First-principles data

formula & symmetry & case & theory & remark & result & observed \\
\hline
Fe2VAl & P4/mmm & - & r²SCAN & - & cell volume per atom 11 Å^3/atom & - \\
SnGe$_{15}$Si$_{8}$ & P-42m, tetragonal & (100) slab & r²SCAN & may be polar & surface energy σ 1.3 J m-2 & - \\
Ti$_{3}$C$_{2}$As & P6$_{3}$/mmc, hexagonal & - & GGA-PBEsol & - & bulk modulus K 202 GPa & - \\
BiSbS$_{4}$ & Cmc2$_{1}$, orthorhombic & (132) slab & r²SCAN+rVV10 & - & surface energy σ 0.4 J m-2 & - \\
Sn$_{6}$Nb$_{5}$Se$_{16}$ & C2, monoclinic & - & r²SCAN+rVV10 & - & theoretical density 6.21 g/cm^3; E$_{hull}$ (compound itself excluded from the hull) 9 meV per atom; atomisation energy per atom 4.39 eV/atom; DOS at the Fermi level 0.40 per eV per atom & - \\
Sr$_{3}$PbTeSe$_{3}$ & Pm-3m, cubic & - & r²SCAN+rVV10 & - & ΔE$_{f}$ -1.8 eV/atom & - \\
HfPd$_{2}$Ag$_{2}$ & Cmmm, orthorhombic & - & GGA-PBEsol & - & G 60 GPa; modulus of elasticity in tension 160 GPa & - \\
Sc2NiAl4Ge2 & I4/mmm & (001) surface, no spin & r²SCAN & - & work function φ 3.2 eV & - \\
Mn$_{3}$Fe$_{3}$SiBP & P-6, hexagonal & (11-20) slab & r²SCAN & - & surface energy σ 2.1 J m-2 & - \\
NaReN2 & R3m & - & r²SCAN & - & theoretical density 9.39 g/cm^3; E$_{hull}$ (compound itself excluded from the hull) 11 meV per atom; atomisation energy per atom 5.00 eV/atom & - \\
BaNb2O6 & C2/m & - & r²SCANh & - & calculated bandgap 4.8 eV & BaNb2O6 (C2221): band gap = 3.77 eV (powder, diffuse reflectance) \\
Li$_{7}$Nb$_{9}$O$_{18}$ & Cm, monoclinic & - & r²SCAN & - & bulk modulus K 116 GPa & - \\
SrIr2O6 & P-31m & - & r²SCAN, with HSE06's ε∞ & - & static dielectric constant κ 14 & - \\
RaTiO$_{3}$ & P4mm, tetragonal & (210) slab & r²SCAN+rVV10 & - & E$_{vac}$ − E$_{VBM}$ 5.1 eV & - \\
Y$_{4}$TiGe$_{3}$O$_{14}$ & R-3m, rhombohedral & - & r²SCAN & - & ΔE$_{f}$ -3.1 eV/atom & - \\
Ga$_{3}$Al$_{4}$SbAs$_{6}$ & C2, monoclinic & (20-1) slab & r²SCAN & - & surface energy σ 0.8 J m-2 & - \\